Simulation summary

According to r2SCAN, CrB-type NbB has a V/N of 11.4 Å³ per atom. When it is measured, the volume is 11.39 Å³/atom (diffraction).
According to r2SCAN+rVV10, MoSbAs22Te12Se24 in Pm has a V/N of 26.2 Å³ per atom.
At the r2SCAN level, Ti5TaBi2 in P4/mmm shows a V/N of 18.9 Å³ per atom.
According to r2SCAN, Zr4Au2C3 in P-3m1 has a V/N of 15.5 Å³ per atom.
At the r2SCAN level, RbTi4GeO2Te2 in P4/mmm shows a V/N of 20.2 Å³ per atom.
At the r2SCAN level, Sr10Ca2Ga4Al10O32Te in I-4 shows a V/N of 16.1 Å³ per atom.
According to r2SCAN+rVV10, NaCaSn3GeAs4 in Pm has a V/N of 24.6 Å³ per atom.
According to r2SCAN, MgMnSc4Se8 in F-43m has a V/N of 24.7 Å³ per atom.
According to r2SCAN, NiFeTi3Mo17S39 in P1 has a V/N of 18.4 Å³ per atom.
At the r2SCAN+rVV10 level, Pr2Si2C9 in P6/mmm shows a V/N of 12.8 Å³ per atom.
According to HSE06, MgBe2F6 in I4/mmm has a V/N of 21.7 Å³ per atom.
At the r2SCAN level, SrVSi2O6 in C2/c shows a V/N of 11.8 Å³ per atom.
At the r2SCAN level, Nb7SeS2 in C2/m shows a V/N of 18.3 Å³ per atom.
At the r2SCAN level, Be3GePN5 in Pna21 shows a V/N of 8.4 Å³ per atom.
According to HSE06, Zn2Be3Ge2Si3N10 in Pmc21 has a V/N of 9.4 Å³ per atom.
According to r2SCAN, Ti2Pt2AlSb in I-42d has a V/N of 18.8 Å³ per atom.
At the r2SCAN+rVV10 level, LiCa4GaAs2Te3 in P21/c shows a V/N of 26.9 Å³ per atom.
At the PBEsol level, Nb3Se2S4 in P42/n shows a V/N of 20.7 Å³ per atom.
According to r2SCAN, B2O3 in Ia-3 has a V/N of 10.4 Å³ per atom. Experiment gives B2O3 (P3121) a volume of 9.05 Å³/atom (diffraction).
According to r2SCAN, L12 Pt3Cd has a V/N of 16.0 Å³ per atom.
According to r2SCAN+U, CuMgVO4 in Imma has a V/N of 10.5 Å³ per atom.
At the r2SCAN level, SrZr2N3 in P-3m1 shows a V/N of 13.6 Å³ per atom.
At the r2SCAN level, AgSbO3 in R-3c shows a V/N of 11.9 Å³ per atom. In experiments on AgSbO3 (Fd-3m), the volume is 13.44 Å³/atom (298 K, diffraction).
According to r2SCAN, Hf3Sn2C2 in P-3m1 has a V/N of 17.3 Å³ per atom.
At the r2SCAN level, Tl2GeF6 in R-3m shows a V/N of 16.7 Å³ per atom.
At the r2SCAN+rVV10 level, CsTaAs2 in I-42d shows a V/N of 36.9 Å³ per atom.
At the r2SCAN+rVV10 level, BaHf2SnS6 in P21/m shows a V/N of 23.5 Å³ per atom.
According to r2SCAN+rVV10, BaAu2O2 in I41/amd has a V/N of 18.7 Å³ per atom.
According to r2SCAN, TbAgSe2 in Pnma has a V/N of 25.8 Å³ per atom.
According to r2SCAN, BaCoSi in P4/nmm has a V/N of 25.9 Å³ per atom.
According to r2SCAN, Mn5Ga2B2 in Cmce has a V/N of 11.5 Å³ per atom.
At the HSE06 level, Li2CuI3 in Cmc21 shows a V/N of 31.2 Å³ per atom.